First-principles data

At the DFT-PBEsol level, a freestanding sheet of copper germanate (remark: doubtful) shows a calculated widest gap near the Fermi level of 0.513 eV. According to HSEsol, MnWO4 (Cmcm) (remark: not the ground state) has a calculated widest gap near the Fermi level of 3.950 eV, a calculated gap between filled and empty levels of 3.950 eV and a largest spin moment on one atom of 4.396 μB. In the lab, MnWO4 (P2/c) shows an ordered moment of 4.6 μB (for Mn, at a low temperature, by neutron powder diffraction, on a polycrystal). At the DFT-PBEsol level, substitutional vanadium on the Cd site in cadmium cyanamide (No. 166) (V doping level: 12.5%) (remark: doubtful) shows a calculated widest gap near the Fermi level of 1.647 eV. According to HSE06+D3(BJ), ordered WS1.5Te0.5 (No. 156) has a calculated widest gap near the Fermi level of 0.231 eV and a calculated gap between filled and empty levels of 0.231 eV. According to DFT-r2SCAN, substitutional Sn on the Si site in Sr2LiSiO4F (No. 11) (site fraction 1/4) has a calculated widest gap near the Fermi level of 3.985 eV and a calculated gap between filled and empty levels of 3.985 eV. At the DFT-HSE06 level, substitutional Bi on the Mg site in wolframite-type magnesium tungstate (No. 13) (site fraction 1/4) shows a calculated widest gap near the Fermi level of 2.564 eV, a calculated gap between filled and empty levels of 0.759 eV, a net spin moment of the cell of 1 μB and a largest spin moment on one atom of 0.483 μB. As measured, undoped MgWO4 (wolframite, P2/c) has a band gap of 4.06 eV (direct, optical absorption). At the DD-r²SCANH level, Ba substituting for K (site 2 of 2) in K2Li4AsSb (Pmm2) (1 in 8) shows a calculated widest gap near the Fermi level of 0.956 eV, a calculated gap between filled and empty levels of 0.472 eV, a net spin moment of the cell of 1 μB and a largest spin moment on one atom of 0.188 μB. According to DFT-HSE06, InAl2BP4 (Amm2) has a calculated widest gap near the Fermi level of 1.267 eV and a calculated gap between filled and empty levels of 1.267 eV. According to DD-r²SCANH, aluminum tetraoxycarbide (No. 36) has a calculated widest gap near the Fermi level of 6.628 eV and a calculated gap between filled and empty levels of 6.628 eV. According to DFT-HSE06, neutral antisite Zn on the Mg sublattice in ordered Mg0.4Zn0.6Te (No. 119) (periodic cell with 30 atoms) has a calculated widest gap near the Fermi level of 2.341 eV and a calculated gap between filled and empty levels of 2.341 eV. At the M06-HF level, a neutral Te-on-Hg antisite in Cd2HgTe3 (P-4m2) (24-atom cell) shows a calculated widest gap near the Fermi level of 5.005 eV and a calculated gap between filled and empty levels of 5.005 eV. According to DFT-PBEsol, substitutional Ta on the Sr site in antiferrodistortive strontium titanate (site fraction 1/8) (remark: doubtful: the moment doesn't fit the electron count, so bands are partly filled on this k-mesh) has a calculated widest gap near the Fermi level of 2.465 eV and a calculated gap between filled and empty levels of 0.000 eV. Experimentally, undoped SrTiO3 (perovskite, I4/mcm) has a band gap of 3.22 eV (single crystal, 8 K, photoluminescence). At the DFT-HSE06 level, a neutral vacant O site (site 10 of 14) in alpha-yttrium disilicate (periodic cell with 44 atoms) shows a calculated widest gap near the Fermi level of 4.762 eV and a calculated gap between filled and empty levels of 4.762 eV. According to DFT-HSE06, Sn2Ge4SeTe5 (P3m1) has a calculated widest gap near the Fermi level of 0.591 eV and a calculated gap between filled and empty levels of 0.591 eV. At the HSE06+D3(BJ) level, Be substituting for Sb in rhombohedral Sb2Te3 (R-3m) (1 in 14) shows a calculated widest gap near the Fermi level of 0.676 eV and a calculated gap between filled and empty levels of 0.000 eV. As measured, undoped Sb2Te3 (R-3m) has a band gap of 0.28 eV. At the DFT-HSE06 level, a neutral O vacancy (site 3 of 3) in KH3Cu2P2O8F2 (C2/m) (36-atom cell) (remark: doubtful) shows a calculated widest gap near the Fermi level of 2.877 eV. According to DFT-r2SCAN, substitutional S on the N site (site 3 of 3) in ordered Sr0.5Ca0.5TiN2 (No. 99) (site fraction 1/16) has a calculated widest gap near the Fermi level of 1.337 eV and a calculated gap between filled and empty levels of 0.000 eV. At the DFT-PBEsol level, substitutional Cr on the Mo site in sodium hexachloromolybdate(III) (No. 163) (site fraction 1/4) shows a calculated widest gap near the Fermi level of 0.959 eV and a calculated gap between filled and empty levels of 0.959 eV. At the TPSSh level, substitutional Cd on the Li site (site 2 of 2) in RhScLi2O4 (No. 10) (site fraction 1/8) shows a calculated widest gap near the Fermi level of 2.175 eV and a calculated gap between filled and empty levels of 0.000 eV. At the DFT-HSE06 level, S substituting for O (next to 1 Ti) in Ba3ZrTi2O9 (Amm2) (1 in 18) shows a calculated widest gap near the Fermi level of 3.169 eV and a calculated gap between filled and empty levels of 3.169 eV. At the DFT-HSE06 level, neutral antisite Sn on the Ge sublattice (next to 1 Si and 3 Sn) in Sn3GeSi2 (No. 8) (periodic cell with 36 atoms) shows a calculated widest gap near the Fermi level of 0.695 eV and a calculated gap between filled and empty levels of 0.695 eV. According to DFT-HSE06, a neutral vacant F site (site 1 of 3) in AgMg2F5 (No. 63) (periodic cell with 48 atoms) has a calculated widest gap near the Fermi level of 2.379 eV, a calculated gap between filled and empty levels of 1.140 eV, a net spin moment of the cell of 1 μB and a largest spin moment on one atom of 0.201 μB. At the DFT-PBEsol level, substitutional Br on the S site in ZnAuRbS2 (No. 12) (site fraction 1/12) shows a calculated widest gap near the Fermi level of 0.862 eV and a calculated gap between filled and empty levels of 0.018 eV. At the DFT-r2SCAN level, substitutional Se on the O site in Ba4O3 (No. 215) (site fraction 1/12) shows a calculated widest gap near the Fermi level of 1.349 eV and a calculated gap between filled and empty levels of 0.282 eV. At the DFT-HSE06 level, substitutional O on the N site in Ga6NP2As3 (No. 6) (site fraction 1/4) shows a calculated widest gap near the Fermi level of 0.212 eV and a calculated gap between filled and empty levels of 0.000 eV. According to SCAN0, substitutional P on the Ni site in wolframite-type nickel molybdate (No. 13) (site fraction 1/4) (remark: not the ground state; doubtful) has a calculated widest gap near the Fermi level of 2.438 eV, a calculated gap between filled and empty levels of 2.438 eV, a net spin moment of the cell of 5 μB and a largest spin moment on one atom of 1.756 μB. In experiments on undoped NiMoO4 (P2/c), the band gap is 1.7 eV (polycrystal, 295 K, optical reflectance edge). At the DFT-r2SCAN level, a neutral Na vacancy (5-fold site) in Na2In2SiS6 (Cc) (44-atom cell) shows a calculated widest gap near the Fermi level of 2.565 eV and a calculated gap between filled and empty levels of 0.158 eV. As measured, undoped Na2In2SiS6 (monoclinic, Cc) has a band gap of 3.27 eV. According to DFT-HSE06, As substituting for Te in Cd8S5SeTe2 (Pmm2) (1 in 4) (remark: doubtful) has a calculated widest gap near the Fermi level of 0.494 eV, a net spin moment of the cell of 1 μB and a largest spin moment on one atom of 0.378 μB. At the DFT-HSE06 level, Cd substituting for Zn in ZnGa2Se4 (P-42m) (16.7% Cd) shows a calculated widest gap near the Fermi level of 2.118 eV and a calculated gap between filled and empty levels of 2.118 eV. Experimentally, undoped ZnGa2Se4 (phase not stated) has a band gap of 2.2 eV (298 K, approximate value). At the r²SCAN+D4 level, Cd substituting for Al in In3AlAsSb3 (Pmm2) (1 in 4) shows a calculated widest gap near the Fermi level of 0.265 eV and a calculated gap between filled and empty levels of 0.000 eV. According to LAK, a neutral Ga self-interstitial in chalcopyrite copper gallium diselenide (periodic cell with 32 atoms) has a calculated widest gap near the Fermi level of 0.274 eV and a calculated gap between filled and empty levels of 0.000 eV. Experimentally, undoped CuGaSe2 (chalcopyrite, I-42d) has a band gap of 1.68 eV (300 K). According to DD-RSH-CAM+SOC, In substituting for B (site 3 of 3) in AlB6N7 (C2) (1 in 24) has a calculated widest gap near the Fermi level of 6.026 eV and a calculated gap between filled and empty levels of 6.026 eV.